Calculated properties

Calculations on MgRuGa intermetallic (No. 47) with r2SCAN+SOC yield a calculated band gap of 0.0 eV.
Calculations on Mg4PbSiO8 (P3m1) with DFT (LDA) yield a formation energy of -2.7 eV per atom.
With DFT (r2SCAN), we obtain for Hf3TaNb2Au2 intermetallic (No. 107) a calculated band gap of 0.0 eV.
In the lab, SrS2 (C2/c) shows a band gap of 2.47 eV (nanostructure, diffuse reflectance). Calculations on SrS2 (strontium sulfide) (No. 140) with hybrid DFT (HSE06) yield a calculated band gap of 2.4 eV.
Calculations on Ag2ZnSiSe2S2 (No. 5) with DFT (LDA) yield a hole mass (harmonic mean over directions) of 0.805 m_e and an energy of mixing from Ag2ZnSiSe4 and Ag2ZnSiS4 in the I-4 structure of 5.429 meV/atom.
Calculations on SrCu2SiS4 (No. 121) with hybrid DFT (HSE06) yield an elastic Debye temperature of 294.3 K.
With rVV10, we obtain for RhNi2Mg3 intermetallic (No. 123) a density of states within about 0.2 eV of the Fermi level of 0.422 states/eV per atom.
Calculations on ZnGa2SnN4 (zinc gallium tin nitride) (No. 121) with PET-OMat-S (machine-learned potential) yield a bulk modulus of 146 GPa.
Calculations on CuBOSe (No. 9) (at 6 GPa) with PBEsol+U yield a volume of 12 Å³ per atom.
With DFT (r2SCAN), we obtain for TaVGe (tantalum vanadium germanide) (No. 129) a lattice constant a of 3.587 Å, a lattice constant c of 7.068 Å, a density of 11.12 g/cm³, a mean distance to the nearest neighbour of 2.579 Å and a shortest distance from V to another atom of 2.536 Å.
Calculations on Nb2MoS5Se (No. 8) with r2SCAN+D3(BJ) yield a mean distance from the Nb site to its 6 nearest neighbours of 2.471 Å.
With BEEF-vdW, we obtain for TiV2Mo (Fm-3m) a density of states within about 0.2 eV of the Fermi level of 1.832 states/eV per atom and a mean Fermi velocity of 3.441 10⁵ m/s.
With DFT (r2SCAN), we obtain for LaCo2Ga intermetallic (No. 166) a net magnetic moment of 0.8 μB per atom.
With DFT (PBEsol), we obtain for Ca6HfS8 (calcium hafnium sulfide) (No. 225) a bulk modulus of 55 GPa.
Calculations on FrInO2 (francium indium oxide) (No. 122) with DFT (PBEsol) yield a static dielectric constant of 14.
Calculations on In3AlBi4 intermetallic (No. 115) with DFT (r2SCAN) (remark: without LO-TO splitting) yield a highest zone-center phonon frequency of 276 cm⁻¹.